First-principles data

At the HSE06 level, trigonal ordered AlP0.5As0.5 (P3m1, #156) (+2.4% biaxial strain in the (11-20) plane, other dimensions held) shows a calculated direct band gap of 2.534 eV.
According to HSE06@PBE, rock-salt BaTe (Fm-3m, #225) (-1% biaxial strain in the (110) plane) has a calculated direct band gap of 2.525 eV.
According to HSE06@PBE, rhombohedral Ca2PBr (R-3m, #166) (on the lattice of Ca2PI) has a calculated direct band gap of 2.565 eV.
At the LDA+U level, K2PtCl6-type Rb2TiCl6 shows a calculated direct band gap of 2.382 eV.
When CdTe (F-43m) is measured, the band gap is 1.45 eV (298 K). According to revPBE+D3(BJ), zinc-blende CdTe has a calculated direct band gap of 0.855 eV.
When unstrained BeTe (F-43m) is measured, the smallest direct gap is 4.1 eV (298 K). At the PBEsol level, B3 BeTe (+2.25% biaxial strain in the (001) plane) shows a calculated direct band gap of 3.435 eV.
Measurements on unstrained K2PdBr4 (P4/mmm) find an optical gap of 1.82 eV (single crystal, 8 K, optical absorption). According to PBEsol0, tetragonal K2PdBr4 (P4/mmm, #123) (+2% uniaxial strain along [001]) has a calculated direct band gap of 3.223 eV.
According to r²SCAN, orthorhombic TiMoN2 (Imm2, #44) (-2.4% biaxial strain in the (001) plane) (remark: doubtful: the gap is so narrow that the bands may be crossed or inverted) has a calculated direct band gap of 0.220 eV.
At the HSE06@PBE level, InOF (R-3m) shows a calculated direct band gap of 3.380 eV.
In the lab, SiO2 (P42/mnm) shows an optical gap of 8.75 eV (single crystal, 290 K, optical absorption threshold). At the PBEsol level, tetragonal SiO2 (I4_1/amd, #141) shows a calculated direct band gap of 6.743 eV.
According to GW (G₀W₀@PBE), trigonal ordered Ga0.5Al0.5As (P3m1, #156) (at 2 GPa) has a calculated direct band gap of 1.648 eV.
According to HSE06, tetragonal PbTiO3 (P4mm, #99) (-1% biaxial strain in the (001) plane) has a calculated direct band gap of 3.958 eV.
Experiment gives In0.5Al0.5P (alloy, F-43m) a smallest direct gap of 2.69 eV (film, 5 K). According to HSE06@PBE, tetragonal ordered In0.5Al0.5P (P-4m2, #115) has a calculated direct band gap of 2.538 eV.
According to PBE0, CdHgS2 (P3m1) (at 4 GPa) has a calculated direct band gap of 2.054 eV.
At the rVV10 level, tetragonal B2NP (I-42d, #122) (+0.5% biaxial strain in the (110) plane) shows a calculated direct band gap of 2.502 eV.
At the HSE06 level, antifluorite Li2S (Fm-3m, #225) (at 6 GPa) shows a calculated direct band gap of 6.101 eV.